NaF (Fm-3m): theory against experiment

Lattice thermal conductivity at 300 K. Experiment gives 10.5 W/(m K) (thermal conductivity, 273 K, sample pressed at 8000 atm) and 18.4 W/(m K) (thermal conductivity, 300 K). Calculations give 19.73 W/(m K) with Boltzmann equation in PET-MAD, on a structure that the potential relaxed and DFT didn't, by the Boltzmann equation in a learned potential.